compound, symmetry, observed, functional, result
face-centered cubic Li, -, "Li (Im-3m): bulk modulus 11.9 GPa (298 K, from elastic constants measured by EBSD-coupled nanoindentation)", DFT-PBE, K_0 14 GPa
YGaN2, P-4m2, -, DFT-PBEsol, "lowest Γ-point phonon frequency excluding acoustic modes (imaginary reported as negative) 161.9 cm⁻¹; mean electronic dielectric constant ε_∞ 7.191; directionally averaged lattice thermal conductivity κ_L at 300 K 21.09 W m-1 K-1; κ_L (⊥ c, 300 K) 25.66 W m-1 K-1; c-axis κ_lat at 300 K 11.96 W m-1 K-1; average lattice thermal conductivity of the isotopically pure crystal at 300 K 21.30 W m-1 K-1"